Computed values

crystal & space group & case & theory & remark & result & lab value \\
\hline
AgCuAl & P3m1 & (11$\bar{2}$0) face, 4.2 Å film & DFT-PBEsol & - & surface energy σ 1.35 J m⁻² & - \\
MoCrC$_{2}$ & P6$_{3}$/mmc & neutral Cr vacancy, 32-atom cell & r2SCAN+rVV10 & - & density of electronic states g(E) within roughly 0.4 eV on either side of the Fermi level 0.443 states/eV per atom & - \\
GeSi$_{2}$ & P3m1 & (11$\bar{2}$0) face, 5.8 Å film, hydrogen-capped & HSEsol & - & electron affinity 3.08 eV & - \\
ordered InP$_{0.5}$Sb$_{0.5}$ & R3m & neutral P on the Sb site, 28-atom cell, from the pure elements & DFT-PBEsol & - & defect formation enthalpy ΔH$_{f}$ -0.40 eV & - \\
Ga$_{2}$Se$_{3}$ (gallium(III) selenide) & - & (010) thin film, about 12 Å thick, with S for the outermost Se & HSE06@PBE & - & valence band maximum below the vacuum level 5.99 eV & - \\
Al$_{4}$P$_{2}$AsSb & Cm & - & DFT-PBE & doubtful & electron effective mass 0.34 m_0 & - \\
TiPtSi & Pnma & - & DFT-PBEsol & - & lattice parameter a 6.302 Å; length of lattice vector b 3.779 Å; unit-cell edge length c 7.325 Å; D$_{calc}$ 10.32 g/cc; avg. NN distance r$_{NN}$ 2.462 Å; separation of the closest pair of atoms 2.382 Å & a = 6.336, b = 3.802, c = 7.337 Å (powder XRD, on the paper's own axes) \\
K$_{2}$AlInTe$_{4}$ & I$\bar{4}$2m & - & PBEsol+D3(BJ) & - & incompressibility 26 GPa & - \\
HfTi2NbSi8 & Pm & - & DFT-r2SCAN & - & lattice parameter a 7.123 Å; length of lattice vector b 3.592 Å; unit-cell edge length c 7.195 Å & - \\
1T-tantalum disulfide & - & - & DFT-r2SCAN & - & density of electronic states g(E) within roughly 0.4 eV on either side of the Fermi level 0.441 states/eV per atom & - \\
GaAlO$_{3}$ & R3c & (11$\bar{2}$0) face, 7.4 Å film & PBE+D3 & doubtful: it includes the strain energy of another functional's geometry & surface energy σ 2.02 J m⁻² & - \\
SrCu5 & P6/mmm & neutral Cu vacancy (6-fold site), under +3% of biaxial strain in the (0001) plane, 36-atom cell, Sr-rich & DFT-PBE & - & defect formation enthalpy ΔH$_{f}$ 0.69 eV & - \\